{"compound": "orthorhombic ordered Mg0.8Zn0.2O(010)", "space_group": "Immm, No. 71", "system": "6.3 Å film", "method": "LDA", "EA [eV]": 2.16}
{"compound": "orthorhombic AgTaS3", "space_group": "Cmcm, No. 63", "system": "neutral Ta on the Ag site, 30-atom cell, from the pure elements", "method": "PBEsol", "energy of formation [eV]": 1.10}
{"compound": "tetragonal ordered Zr0.5Ti0.5O2(100)", "space_group": "I-4m2, No. 119", "system": "3.9 Å film", "method": "PBE", "ionization energy [eV]": 7.18}
{"compound": "triclinic ordered Ge2Sn0.5Si0.5N4", "space_group": "P1, No. 1", "method": "SevenNet-0 (machine-learned potential)", "enthalpy of formation [eV/atom]": -0.14}
{"compound": "tetragonal ordered Sn0.5Si0.5O2", "space_group": "P-421m, No. 113", "method": "HSE06@PBE", "calculated Eg [eV]": 3.92}
{"compound": "orthorhombic ordered In0.5Ga0.5P0.25Sb0.625As0.125", "space_group": "Fmm2, No. 42", "method": "PBE", "calculated density [g/cm3]": 5.177, "⟨dNN⟩ [angstrom]": 2.603, "lattice parameter a [angstrom]": 8.706, "cell length b [angstrom]": 8.777, "lattice parameter c [angstrom]": 24.91, "mean As–neighbor distance (4 nearest neighbors) [angstrom]": 2.608}
{"compound": "rhombohedral Ga2NP(11-20)", "space_group": "R3m, No. 160", "system": "3.6 Å film", "method": "PBEsol", "remark": "doubtful: it includes the strain energy of another functional's geometry", "surface energy per unit area [J m⁻²]": 0.54}
{"compound": "lithium niobate", "system": "(0001) film, about 9 Å thick, with K for the outermost Li", "method": "LDA", "ionization energy [eV]": 3.70}
{"compound": "Pb3ZrHf2O9", "space_group": "Amm2", "method": "MACE-MPA-0 (machine-learned potential)", "enthalpy of formation [eV/atom]": -2.68}
{"compound": "1T-tin diselenide", "space_group": "P-3m1, No. 164", "system": "sheet, 1 layer", "method": "HSE03", "EA [eV]": 5.15, "expt.": "SnSe2 (P-3m1): electron affinity = 5.18 eV (n-type)"}
{"compound": "CsCl-type SmCd", "space_group": "Pm-3m, No. 221", "method": "r2SCAN", "remark": "doubtful: it includes the strain energy of another functional's geometry", "enthalpy of formation [eV/atom]": -0.31}
{"compound": "wurtzite AlN", "space_group": "P63mc", "method": "r2SCAN", "cell volume per atom [Å3/atom]": 10.4, "expt.": "volume = 10.43 Å³/atom (diffraction)"}